DFT results

UNI (space group P4/nmm), 2D form, thickness 1 layer
functional: r²SCAN+D3(BJ)
remark: doubtful
WF: 4.43 eV

HfO2 (space group Pca2_1), (110) surface, 10.9 Å thick
functional: HISS
EA: 1.31 eV
experiment: HfO2 (phase not stated): electron affinity 2.7 eV

kyanite (Al2SiO5) (space group P-1)
functional: SevenNet-l3i5+D3(BJ) (machine-learned potential)
enthalpy of formation: -3.01 eV atom⁻¹
experiment: formation enthalpy -2593 kJ/mol (kyanite, 298 K, optimised to fit calorimetry and reversal experiments, calorimetry plus phase equilibria)

PtCuZn3 (space group C2/c), gold-on-copper substitution (Au_Cu), substituted fraction x = 1/6
functional: r²SCAN+SOC
remark: doubtful: it includes the strain energy of another functional's geometry
substitutional energy: -0.08 eV

Rb3HCl2 (space group P-3m1), (10-10) surface, 11.7 Å film
functional: DFT-PBEsol
surface energy: 0.29 J/m²

Fe4RhPd4 (space group I4/mmm), (100) surface, 7.9 Å thick
functional: PET-OMat-S (machine-learned potential)
surface energy: 1.82 J/m²

Hf2TiSe6 (space group P-31m), 2D form, number of layers: 4
functional: HSE06+D3
remark: doubtful: the result may have an error that comes from the set-up or the analysis
valence band maximum below the vacuum level: 5.82 eV

Rh3Co7 (space group Amm2), (110) surface, 7.8 Å film
functional: HISS
remark: doubtful: it includes the strain energy of another functional's geometry
surface energy: 1.26 J/m²

Ta3VCu2 (space group Amm2)
functional: PET-OMAD-S (machine-learned potential)
cell volume per atom: 14.9 Å^3/atom

InAuAs2 (space group C2/m), (010) surface, 5.5 Å thick
functional: rMS-RPBEl
WF: 3.73 eV

TaWSi (space group Pnma), niobium-on-tantalum substitution (Nb_Ta), substituted fraction x = 1/8
functional: DFT-r2SCAN
electronic density of states near the Fermi level (within about 0.4 eV): 0.565 states/eV per atom

Hg2GeSiP4 (space group I-4)
functional: DFT-r2SCAN
orientationally averaged effective hole mass (harmonic average): 0.184 mₑ
GH: 43.45 GPa
Hill-averaged Young's modulus: 110.4 GPa
elastic constant C11: 121.0 GPa
elastic constant C12: 57.92 GPa
elastic constant C13: 62.52 GPa

RbCrVCl6, (11-20) surface slab, ca. 9 Å thick, outermost chlorine exchanged for bromine
functional: DFT-PBEsol
valence band maximum below the vacuum level: 4.99 eV

ScSbO4 (space group P2_1/c), (001) surface, 10.5 Å thick
functional: DFT (LDA)
EA: 4.96 eV

In3Al5PAs7 (space group Cm)
functional: DFT-HSE06
calculated width of the largest electronic gap close to EF: 1.419 eV
calculated E_LUMO − E_HOMO: 1.419 eV

In5GaSb6 (space group P1), neutral antisite gallium on the antimony sublattice (Ga_Sb) (site 1 of 3), 36-atom supercell, referenced to the pure elements
functional: DFT-PBEsol
remark: doubtful
formation enthalpy: 1.13 eV

orthorhombic CoSe2 (space group Pnnm), nickel-on-cobalt substitution (Ni_Co), substituted fraction x = 1/8
functional: DFT-r2SCAN
lattice parameter along the a axis: 4.885 Å
lattice constant b: 5.808 Å
c: 3.615 Å
mean distance between the dopant and its 6 nearest neighbours: 2.429 Å
lattice volume change on a per-atom basis: 0.562 %

ZnO (space group I4cm), (110) surface, 13.5 Å film
functional: DFT-HSE06
mean nearest-neighbour distance: 1.902 Å
distance between the top and bottom atomic planes of the slab: 11.94 Å
minimum interatomic distance: 1.846 Å

Sn3O4 (space group P21/c)
functional: HSE12s
calculated width of the largest electronic gap close to EF: 2.722 eV
calculated E_LUMO − E_HOMO: 2.722 eV
experiment: Sn3O4 (P21/c): band gap 2.61 eV (nanostructure, diffuse reflectance)

SrGeF6 (space group Fm-3m), (110) surface, 5.9 Å thick
functional: HISS
remark: doubtful: it includes the strain energy of another functional's geometry
surface energy: 0.51 J/m²

Bi2OS2 (space group Cmc2_1)
functional: DD-RSH-CAM
calculated width of the largest electronic gap close to EF: 2.029 eV
calculated E_LUMO − E_HOMO: 2.029 eV
experiment: Bi2OS2 (tetragonal layered, CeOBiS2 type, P4/nmm): band gap 0.99 eV (powder, diffuse reflectance)

Ca2Pd2Bi (space group P4/mbm), (100) surface, 7.8 Å film
functional: r²SCAN+rVV10+SOC
surface energy: 0.98 J/m²

NaBTiO4 (space group I-4), (100) surface, 12.3 Å film
functional: DFT-HSE06
calculated min. direct gap: 2.387 eV

La2PdZnAs2O2 (space group P-4m2), S substituting for As, 1 in 8
functional: DFT-PBEsol
electronic density of states near the Fermi level (within about 0.4 eV): 0.327 states/eV per atom

CsRb4Br5 (space group I4/mmm), (110) surface, 10.4 Å film
functional: DFT-PBEsol
EA: 1.54 eV

Fe2Rh3Cu (space group P-3m1)
functional: DFT-r2SCAN
transverse sound velocity vt of the polycrystalline aggregate: 2.913 km/s
Debye temperature from elastic constants: 411.5 K

BaMg2P2O8 (space group R-3)
functional: DFT-r2SCAN
enthalpy of formation: -2.97 eV atom⁻¹

MnSnS4, neutral manganese vacancy (V_Mn) in a sheet, 36-atom supercell
functional: DFT-PBEsol
remark: doubtful: the moment doesn't fit the electron count, so bands are partly filled on this k-mesh
total spin magnetic moment of the cell: 11.91 μ_B
largest atomic spin magnetic moment: 2.724 μ_B

BaZrO3 (space group R-3c), (11-20) surface, 8.9 Å thick
functional: DFT-r2SCAN
EA: 2.03 eV

TaNb2Mo3 (space group Amm2)
functional: DFT-HSE06
calculated band gap Eg: 0.00 eV

Pb3S2Se (space group Immm), (100) surface, 4.2 Å film
functional: DFT-PBEsol
valence band maximum below the vacuum level: 4.83 eV

theta-CuGa2 (space group P4/mmm), (001) surface, 11.5 Å film
functional: r²SCAN+D3(BJ)
remark: doubtful
WF: 4.79 eV